First-principles data

compound & symmetry & system & measured & theory & remark & calculated band gap [eV] \\
\hline
MgZnSe2 & R3m & +0.5% uniaxial strain along [11-20] & - & PBEsol & - & 1.5 \\
SnC & P6$_{3}$mc, no. 186 & - & - & PBE0 & - & 2.2 \\
GaAl$_{3}$N$_{4}$ & P-4m2, no. 115 & - & GaAl3N4 (alloy, P63mc): band gap = 5.2 eV (film, doped, 295 K, photoluminescence) & HSE06@PBE & - & 4.5 \\
AuAg$_{3}$ & Pmmn, no. 59 & uniaxially strained by -2.4% along [010] & - & revPBE+D3(BJ) & - & 0.0 \\
TaCl2Br2 & Cm & at 3 GPa & - & HSE06@PBE & - & 1.7 \\
HfSSe & P2/m, no. 10 & - & - & GW (G0W0 from LDA) & - & 0.9 \\
HfV3O8 & C2/m & - & - & LDA & - & 0.0 \\
vacancy-ordered double perovskite Cs$_{2}$SnCl$_{6}$ & - & in the unit cell of Tl$_{2}$SnCl$_{6}$ & unstrained Cs2SnCl6 (vacancy-ordered double perovskite, Fm-3m): band gap = 3.9 eV & r2SCAN0 & - & 4.8 \\
Cs2HgTe & Fm-3m & - & - & GW (G0W0 from LDA) & - & 2.7 \\
KLiMnS$_{2}$ & I-4m2, no. 119 & - & - & PBE & not the ground state & 0.3 \\
ZrGeO4 & I41/a & - & - & PBEsol & - & 3.7 \\
HfWCTi & R3m, no. 160 & - & - & PBEsol & - & 0.0 \\
CsGeBrI$_{2}$ & P4/mmm, no. 123 & - & - & vdW-DF-cx & - & 0.4 \\
moschelite (HgI) & - & - & band gap = 2.37 eV (at 300 K, by optical absorption, on a single crystal) & BLYP+D3(BJ) & doubtful: it relaxed to a cell whose proportions differ from the given one's by over 8% & 0.3 \\
ZrSnS$_{2}$Se$_{2}$ & P-3m1, no. 164 & - & - & PBE+D3(BJ) & - & 0.3 \\
CdZn$_{3}$O$_{4}$ & Cm, no. 8 & +2.25% biaxial strain parallel to (001), zero out-of-plane strain & CdZn3O4 (alloy, P63mc): band gap = 2.46 eV (film, near-band-edge luminescence) & PBEsol+D3(BJ) & - & 0.2 \\
zincite (ZnO) & - & (0001) in-plane biaxial strain of -0.75% & unstrained ZnO (P63mc): band gap = 3.2 eV (bulk) & HSE06@PBE & - & 2.6 \\
rhombohedral perovskite KNbO$_{3}$ & - & - & - & LAK & - & 2.7 \\
YCuNi$_{4}$ & Cmmm, no. 65 & - & - & PBEsol & - & 0.0 \\
Ag$_{6}$GeCrS$_{8}$ & Pm, no. 6 & (010) in-plane biaxial strain of +2% & - & PBEsol & doubtful: the gap is so narrow that the bands may be crossed or inverted & 0.1 \\
Nb$_{3}$Mo$_{2}$N$_{5}$ & C2/m, no. 12 & in the unit cell of Nb$_{3}$Cr$_{2}$N$_{5}$ & - & HSE06 & - & 0.0 \\
Sn$_{5}$SSe$_{2}$Te$_{2}$ & Cm, no. 8 & - & - & PBE & - & 0.0 \\
CoRuAl & F-43m, no. 216 & - & - & LDA & - & 0.0 \\
Ca2AlTaO6 & P4/mmm & - & - & rSCAN & - & 2.0 \\